Computed values

formula & symmetry & case & theory & remark & result & lab value \\
\hline
CuReN$_2$ & P6$_3$/mmc & - & r2SCAN & - & bulk modulus B$_0$ 273 GPa & - \\
V$_{14}$OsSb & Pm-3m & - & r2SCAN & - & density 7.75 g/cm3; E$_{compound}$ − E$_{competing}$ phases 36 meV atom⁻¹; atomization energy per atom 4.90 eV atom⁻¹; electronic DOS g(E$_F$) 1.00 per eV per atom & - \\
Ca$_2$NiRhH$_6$ & Fm-3m & - & phonons alone in r²SCAN, at 300 K & - & electron MFP at 300 K from r²SCAN 53.0 nm & - \\
ErSc$_3$O$_6$ & P-1 & nonmagnetic calculation & r2SCAN & - & cell volume per atom 12.5 Å³ per atom & - \\
rhombohedral Bi$_2$Se$_3$ & - & - & r²SCAN+D4 & without LO-TO splitting & highest optical phonon frequency at Γ 183 1/cm & highest zone-centre phonon 174 cm⁻¹ (rhombohedral, Raman spectroscopy) \\
LaAcNi$_4$P$_4$ & Cmmm & - & r2SCAN & - & bulk modulus B$_0$ 112 GPa & - \\
LuAsO$_4$ & I4$_1$/a & - & PBE0 & - & E$_f$ -2.45 eV atom⁻¹ & - \\
InBr & P213 & - & HSE06+D3 & - & E$_f$ -0.62 eV atom⁻¹ & InBr (Cmcm): formation enthalpy -41.9 kcal/mol (298 K) \\
CaScS2 & R-3m & - & r2SCAN & - & E$_f$ -2.25 eV atom⁻¹ & - \\
NaBF4 & I-42m & - & r2SCAN & - & low-frequency dielectric constant 4.3 & - \\
Li$_2$PbBi & Fm-3m & compare: mixture & RPBE & - & RPBE equilibrium volume 24.30 Å³ per atom; energy of formation E$_f$ at the RPBE level -0.327 eV atom⁻¹ & - \\
PbGeBr2Cl2 & P1 & - & r²SCAN+rVV10 & without LO-TO splitting & highest optical phonon frequency at Γ 251 1/cm & - \\